When Cs2PdSe8 in I41/acd is calculated with HSEsol, the theoretical least direct gap is 2.12 eV. In experiments on TiAl (P4/mmm), the formation enthalpy is -72.7 kJ/mol. We ran revPBE+D3 on γ-TiAl and found that its energy of formation is -0.41 eV/atom. In experiments on LaCuO2 (R-3m), the highest zone-centre phonon is 652 cm⁻¹ (3-layer polytype, powder, Raman). We ran DFT (PBEsol) on delafossite LaCuO2 in R-3m (remark: without LO-TO splitting) and found that its top optical phonon is 649 cm-1. Measurements on ZnO (P63mc) find a longitudinal speed of sound of 6.33 km/s, a transverse speed of sound of 2945 m/s (single crystal, thickness shear mode) and a Debye temperature of 410 K (zincite, from elastic constants). When ZnO is calculated with revTPSS, the longitudinal speed of sound is 5.75 km/s, the transverse speed of sound is 2.46 km/s and the Debye temperature is 360 K. When GaN (P63mc) is measured, the formation enthalpy is -160 kJ/mol (298 K, thermochemical tables). We ran vdW-DF-cx on wurtzite GaN in P63mc and found that its energy of formation is -0.59 eV/atom. As measured, LaN (Fm-3m) has a volume of 18.62 Å³/atom (diffraction). We ran BLYP on NaCl-type LaN and found that its volume is 19.4 Å³/atom. In the lab, CoNb2O6 (Pbcn) shows a static permittivity of 20.5 (ceramic, microwave frequency). When CoNb2O6 in #60 is calculated with B3LYP, the static permittivity is 25.5. We ran RPA on CaWO4 in I41/a (on the r2SCAN structure) and found that its cohesive energy is 6.09 eV per atom. We ran HSE06 hybrid DFT on Pd2HfIn in #225 and found that its energy of formation is -0.83 eV/atom. As measured, V2O3 (R-3c) has a bulk modulus of 197 GPa (powder, synchrotron X-ray diffraction in helium to 18.9 GPa). We ran r²SCAN+rVV10 on corundum-type V2O3 and found that its bulk modulus is 210 GPa. We ran r²SCANh on Fe2Mo3O8 in P63mc (remark: in its own antiferromagnetic order) and found that its net moment is 0.00 μB/atom. We ran PBE0 on cubic double perovskite Ba2MgWO6 and found that its energy of formation is -2.81 eV/atom. When La3Ni in Pnma is calculated with BEEF-vdW, the volume is 30.8 Å³/atom. When LaRh in #63 is calculated with PBE0, the lattice constant a is 3.974 Å, the lattice constant b is 11.320 Å and the lattice constant c is 4.196 Å. When α-AgGaO2 in #166 is calculated with SCAN, the elastic constant C33 is 460 GPa, the elastic constant C44 is 15.1 GPa and the elastic constant C66 is 88.4 GPa. When LaTi2Al20 in #227 is calculated with revPBE, the net moment is 0.00 μB/atom. When PbBr2 (Pnma) is measured, the band gap is 4.1 eV (8 K, two-photon excitation spectroscopy). When cotunnite-type PbBr2 in Pnma (on the r2SCAN+rVV10 structure) is calculated with DD-r²SCANH with spin-orbit coupling, the theoretical least direct gap is 4.05 eV. When CsSmGeSe4 (P212121) is measured, the band gap is 2.2 eV (orthorhombic). When CsSmGeSe4 in #19 (on the r2SCAN+rVV10 structure) is calculated with CAM-B3LYP (remark: 4f levels left out), the theoretical least direct gap is 5.28 eV. When double perovskite Cs2TlAgBr6 is calculated with LAK, the energy of formation is -1.21 eV/atom. When CeB4 in #127 is calculated with revTPSS, the net moment is 0.00 μB/atom. When Mg3Sb2 (P-3m1) is measured, the band gap is 0.82 eV (hexagonal). When alpha-Mg3Sb2 is calculated with r²SCANh, the theoretical band gap is 0.95 eV. When bertrandite Be4Si2O7(OH)2 is calculated with optB88-vdW, the isotropic shear modulus is 75.7 GPa, the isotropic Young's modulus is 169 GPa, the isotropic Poisson's ratio is 0.116, the elastic constant C11 is 210 GPa, the elastic constant C12 is 9.4 GPa and the elastic constant C13 is 24.1 GPa. Experiment gives NaFeO2 (Pna21) a = 5.672, b = 7.136, c = 5.377 Å (diffraction, on the paper's own axes). When NaFeO2 in Pna21 is calculated with PBE+D3, the lattice constant a is 5.668 Å, the lattice constant b is 7.029 Å and the lattice constant c is 5.404 Å. In experiments on ZrB12 (Fm-3m), the bulk modulus is 234 GPa (from elastic constants measured at low temperature). When ZrB12 in Fm-3m is calculated with BEEF-vdW, the bulk modulus is 233 GPa.